Calculated properties

With HSE06@PBE, we obtain for a two-dimensional structure of BiSbSeTe2 in Pm, #6 (2-layer slab) a computed electronic band gap of 0.6 eV.

With r2SCAN+D3(BJ), we obtain for a two-dimensional structure of Zn3SiSe in P3m1, #156 (thickness 1 layer) (remark: doubtful) an electron work function of 4.6 eV.

Calculations on neutral Sn on the S site (SnS) (next to 1 Mo and 2 Sn) in MoReSn2S8 in Pmm2, #25 (24-site supercell, all Δμ = 0 relative to the elemental phases) with PET-OMat-S (machine-learned potential) (remark: doubtful: it includes the strain energy of another functional's geometry) yield an E_f of -0.2 eV.

With DFT (PBEsol), we obtain for a (11-20)-oriented RhCu surface in P-6m2, #187 (thickness t = 5.3 Å) a density of states within about 0.2 eV of the Fermi energy of 1.459 states/eV per atom.

Calculations on Sr substituting for Ba in Ba2ZrTiO6 in Fm-3m (1 in 8) with PET-OMat-S (machine-learned potential) yield an energy of substitution of -0.1 eV.

Calculations on Nb2O5 in Pbam with DFT (PBE) yield a formation energy of -2.7 eV per atom. Measurements on Nb2O5 (phase not stated) find a formation enthalpy of -1905 kJ/mol (298 K).

With PET-OMAD-S+D3(BJ) (machine-learned potential), we obtain for a two-dimensional structure of AlB3N2P2 in Cm, #8 (thickness 1 layer) a cleaving energy of 0.5 J m-2.

Calculations on a neutral Ni-on-Be antisite in Be4NiSi in F-43m (24-atom cell) with DFT (PBE) (remark: doubtful) yield a density of states within about 0.4 eV of the Fermi energy of 0.240 states/eV per atom.

Calculations on Hf at the Ti position (HfTi) in A15 Ti3Ir (Hf doping level: 16.7%) with WC yield a density of states within about 0.4 eV of the Fermi energy of 1.223 states/eV per atom.

Calculations on PbFe2S3 in Cmcm, #63 with SevenNet-0 (machine-learned potential) (remark: doubtful: it relaxed to a cell whose proportions differ from the given one's by over 8%) yield a formation energy of -0.4 eV per atom.

With rev-vdW-DF2, we obtain for a two-dimensional structure of molysite (FeCl3) (thickness 1 layer) (remark: not the ground state) a computed electronic band gap of 0.3 eV.

With MACE-MPA-0+D3(BJ) (machine-learned potential), we obtain for SnSiC2 in P-4m2, #115 a GH of 86.62 GPa, a Young's modulus (Voigt–Reuss–Hill average) of 219.2 GPa, a ΔH_mix relative to SiC (F-43m) and SnC (F-43m) of 65.89 meV/atom, a νH of 0.265, a polycrystalline longitudinal elastic wave velocity vl of 7.042 km s⁻¹ and an isotropic aggregate VS of 3.982 km s⁻¹.

Calculations on Cu substituting for Zn in CdZnO2 in P3m1 (1 in 9) with HSE06+D4 yield a computed largest gap near EF of 1.424 eV, a computed highest occupied to lowest unoccupied eigenvalue gap of 1.424 eV, a total magnetization of the cell of 1 μ_B and a highest spin magnetic moment among all atomic sites of 0.747 μ_B.

With MACE-MPA-0 (machine-learned potential), we obtain for a two-dimensional structure of Bi2AsSb3Se4Te5 a mixing energy relative to isostructural Bi3Sb3Se4Te5 and As3Sb3Se4Te5 sheets of 9.888 meV/atom.

With r2SCAN meta-GGA, we obtain for Na3LiH8O4Cl4 in C2/m, #12 a formation energy of -1.5 eV per atom.

With HSE06 hybrid DFT, we obtain for the (110) surface of LiBiI4 in Imma (6.3 Å film) an IP of 6.9 eV.

Calculations on the (010) surface of Ti2NbN3 in Immm (6.5 Å film) with DFT (PBE) yield an electron work function of 2.9 eV.

Calculations on the (001) surface plane of stranskiite (CuZn2As2O8) (thickness t = 12.6 Å) with PET-OMat-S+D3(BJ) (machine-learned potential) yield a surface energy of 0.5 J m-2.

With DFT-LDA, we obtain for H16AsP3F4 in Cm (remark: doubtful) a hole effective mass (harmonic mean over directions) of 4.410 m0.

Calculations on a (110)-oriented CaC2-type LaC2 surface (thickness t = 5.6 Å) with DFT-LDA yield an electron work function of 2.6 eV.

With HSE06 hybrid DFT, we obtain for Li2MgMn3O8 in R-3m, #166 a computed largest gap near EF of 3.518 eV, a computed highest occupied to lowest unoccupied eigenvalue gap of 3.518 eV and a highest spin magnetic moment among all atomic sites of 2.692 μ_B. When Li2MgMn3O8 (cation-ordered cubic spinel, P4332) is measured, the ordered moment is 3 μB (powder, for Mn, 1.8 K, SQUID magnetisation isotherm up to 7 T).

Calculations on a neutral Nb vacancy (VNb) in NbWSe3Te in P3m1, #156 (24-site supercell, all Δμ = 0 relative to the elemental phases) with rev-vdW-DF2 yield an E_f of 4.2 eV.

With PBE+D3(BJ), we obtain for PtSiSe2TeS in Cm, #8 an atomic volume of 21 Å^3/atom.

With DFT (PBEsol), we obtain for MgZnF4 in Cmmm (remark: doubtful: it includes the strain energy of another functional's geometry) a formation energy of -2.9 eV per atom.